InAlO3 (R3m) was studied in DFT-PBEsol, where its shear modulus (Hill average) equals 88.54 GPa, its Young's modulus (Hill average) equals 231.1 GPa, its elastic constant C11 equals 304.6 GPa, its elastic constant C12 equals 158.5 GPa and its elastic constant C13 equals 131.6 GPa.
VSe (P6_3/mmc) was studied in DFT-PBEsol (remark: not the ground state), where its volume equals 16.6 Å³/atom. Experiment gives it a volume of 16.59 Å³/atom (diffraction).
HfV2NbN4 (P-6m2) was studied in PET-OMAD-S (machine-learned potential), where its formation energy equals -1.37 eV/atom.
Within PET-OMat-S (machine-learned potential), LaAlO3 (P-6m2) (remark: doubtful: the cell is unstable against strain in DFT) is found to have an elastic constant C11 of 178.0 GPa, an elastic constant C12 of 119.3 GPa, an elastic constant C13 of 39.91 GPa, an elastic constant C33 of 333.4 GPa and an elastic constant C44 of -297.3 GPa.
ZrTiN2 (P-6m2) was studied in DFT (LDA), where its density of states within about 0.2 eV of the Fermi level equals 0.265 states/eV per atom and its mean Fermi velocity equals 4.373 10⁵ m/s.
GaBP2 (P3m1) was studied in PET-OMat-S (machine-learned potential), where its lowest optical phonon at the zone centre (negative if imaginary) equals 123.4 cm⁻¹.
Within DFT-PBEsol, D022 TiAl3 (I4/mmm) (-0.8% uniaxial strain along [001]) is found to have a phonon-limited resistivity at 300 K of 10.1 μΩ cm. Measurements on TiAl3 (I4/mmm) find a resistivity of 20 μΩ cm (film, approximate value).
Within LAK, YAg (Pm-3m) is found to have a density of states within about 0.2 eV of the Fermi level of 0.645 states/eV per atom and a mean Fermi velocity of 5.773 10⁵ m/s.
Within DFT-PBE, CaZn5 (P6/mmm) is found to have a volume of 17.1 Å³/atom.
YGa2 (P6/mmm) was studied in PET-OMAD-S (machine-learned potential), where its volume equals 20.2 Å³/atom. Measurements on it find a volume of 21.05 Å³/atom (diffraction).
VZr2CN2 (P3m1) was studied in DFT-PBE, where its formation energy equals -1.25 eV/atom.
Within DFT-PBEsol, Ag (+1.5% biaxial strain in the (001) plane, other dimensions held) is found to have a phonon-limited resistivity at 300 K of 1.8 μΩ cm. In experiments on unstrained Ag (cubic, Fm-3m), the resistivity is 1.59 μΩ cm (293 K).
Within DFT-PBEsol, cubic BAs (F-43m) (+2.25% biaxial strain in the (001) plane) is found to have a shear modulus (Hill average) of 122.2 GPa, a Young's modulus (Hill average) of 275.0 GPa, an energy relative to the unstrained cell of 12.65 meV/atom, a mean in-plane stress, positive in tension of 6.460 GPa and a Poisson's ratio (Hill average) of 0.125. Measurements on unstrained BAs (cubic, F-43m) find a shear modulus of 128 GPa, a Young's modulus of 388 GPa (single crystal) and a Poisson's ratio of 0.22.
Within DFT-PBEsol, zinc-blende ZnSe (F-43m) (-1% uniaxial strain along [001]) is found to have a computed smallest direct gap of 1.209 eV. Experiment gives unstrained ZnSe (sphalerite, F-43m) a band gap of 2.58 eV (at Γ).
Within PET-OMAD-S (machine-learned potential), Co3NiSi8 (Pm-3m) is found to have a transverse speed of sound in a polycrystal of 4.019 km/s and an elastic Debye temperature of 575.3 K.
Within DFT-PBEsol, Mg2Cd (Cmcm) is found to have a bulk modulus of 46 GPa.